| formula | symmetry | system | theory | remark | result | measured |
|---|---|---|---|---|---|---|
| senarmontite (Sb2O3) | - | spin-unpolarized | r2SCAN | - | computed minimum direct band gap 3.86 eV | Sb2O3 (orthorhombic, Pccn): optical gap 3.3 eV |
| NaNd2OsO6 | P21/c | - | HSE06 | 4f levels left out | computed minimum direct band gap 2.73 eV | - |
| Gd2NCl3 | P-1 | - | HSE06 | - | computed minimum direct band gap 4.44 eV | - |
| Co3O4 | Fd-3m | - | r2SCAN | - | computed minimum direct band gap 1.32 eV | - |
| C | Immm | - | HSE06 | - | computed minimum direct band gap 1.55 eV | C (diamond, Fd-3m): smallest direct gap 7.2 eV (298 K) |
| Na2BaSi4 | Ima2 | - | HSE06 | - | computed minimum direct band gap 1.68 eV; computed band gap with SOC 1.55 eV; ρ 2.68 g/cm³; signed distance to the hull of all other phases (positive above) -3 meV/atom | - |
| Sc2S3 | Fddd | - | HSE06 | - | computed minimum direct band gap 2.04 eV; ρ 2.90 g/cm³; signed distance to the hull of all other phases (positive above) -142 meV/atom | band gap 2.53 eV (powder, diffuse reflection spectroscopy), density 2.91 g/cm³ |
| Ca5V3O13 | P6_3/m | - | HSE06 | - | computed minimum direct band gap 3.45 eV | - |
| MgHgS2 | P-4m2 | - | HSE06 | - | computed minimum direct band gap 2.09 eV; computed band gap with SOC 2.08 eV; ρ 4.95 g/cm³; signed distance to the hull of all other phases (positive above) 14 meV/atom | - |
| K6MnTe4 | P6_3mc | - | HSE06 | - | computed minimum direct band gap 2.55 eV | - |
| Hg3ZnS4 | I-42m | - | HSE06 | - | computed minimum direct band gap 1.01 eV | - |
| scheelite HoVO4 | - | - | r2SCAN | 4f levels left out | computed minimum direct band gap 3.09 eV | HoVO4 (I41/amd): band gap 3.79 eV (optical absorption) |
| Hf2ZrN4 | C2/m | - | r2SCANh | - | computed minimum direct band gap 1.88 eV; computed band gap with SOC 1.86 eV; ρ 9.02 g/cm³ | - |
| DyCrO3 | Pnma | - | HSE06 | 4f levels left out | computed minimum direct band gap 4.51 eV | optical gap 3.28 eV (from a Tauc plot for a direct gap, at an unstated temperature, by diffuse reflectance, on a powder) |
| calcite LuBO3 | R-3c | - | HSE06 | - | computed minimum direct band gap 7.28 eV; ρ 6.83 g/cm³; signed distance to the hull of all other phases (positive above) 18 meV/atom | LuBO3 (phase not stated): density 6.9 g/cm³ |
| Be2GeSiN4 | Pc | - | HSE06 | - | computed minimum direct band gap 6.17 eV; ρ 4.17 g/cm³; signed distance to the hull of all other phases (positive above) 3 meV/atom | - |
| tetragonal scheelite BiVO4 | - | - | HSE06 | - | computed minimum direct band gap 3.33 eV; computed band gap with SOC 3.05 eV | - |
| SnHPO3 | Cc | - | HSE06 | - | computed minimum direct band gap 4.86 eV; computed band gap with SOC 4.57 eV | - |
| Ca2(O2)F2 | C2/m | - | HSE06 | - | computed minimum direct band gap 6.29 eV | - |
| BaLa2Te4 | Pnma | - | HSE06 | - | computed minimum direct band gap 1.48 eV; computed band gap with SOC 1.28 eV | - |
| Bi3InO6 | R-3 | - | HSE06 | - | computed minimum direct band gap 3.52 eV; computed band gap with SOC 3.23 eV; ρ 8.34 g/cm³; signed distance to the hull of all other phases (positive above) 61 meV/atom | - |
| TlTeF5 | Pnma | - | HSE06 | - | computed minimum direct band gap 6.13 eV; computed band gap with SOC 5.64 eV | - |
| BaZrTeO6 | P-31c | - | HSE06 | - | computed minimum direct band gap 4.62 eV; computed band gap with SOC 4.61 eV | - |
| BaCuScS3 | Cmcm | - | HSE06 | - | computed minimum direct band gap 1.99 eV; computed band gap with SOC 1.76 eV | band gap 2.06 eV (powder, diffuse reflection spectroscopy), optical gap 2.06 eV (at an unstated temperature, by diffuse reflectance, on a powder) |
| CdBeS2 | Pna2_1 | - | HSE06 | - | computed minimum direct band gap 3.63 eV | - |
| Tb3WO6(BO3) | P6_3 | - | HSE06 | 4f levels left out | computed minimum direct band gap 4.94 eV; computed band gap with SOC 4.83 eV | - |
| Rb4OI2 | I4/mmm | - | HSE06 | - | computed minimum direct band gap 1.99 eV | - |
| BiTe2 | C2/m | - | HSE06 | - | computed minimum direct band gap 0.64 eV | - |
| AgZnGaSe3 | I-42d | - | HSE06 | - | computed minimum direct band gap 1.58 eV | - |
| Ag2HgGeSe4 | I-42m | - | HSE06+D3 | - | computed minimum direct band gap 0.60 eV; computed band gap with SOC 0.51 eV; ρ 6.57 g/cm³; signed distance to the hull of all other phases (positive above) 23 meV/atom | - |
| gamma-FeO2H | Cmcm | - | r2SCAN+U | - | computed minimum direct band gap 2.34 eV | - |
| AlSiCN | P3m1 | - | HSE06 | - | computed minimum direct band gap 1.50 eV; ρ 3.18 g/cm³; signed distance to the hull of all other phases (positive above) 503 meV/atom | - |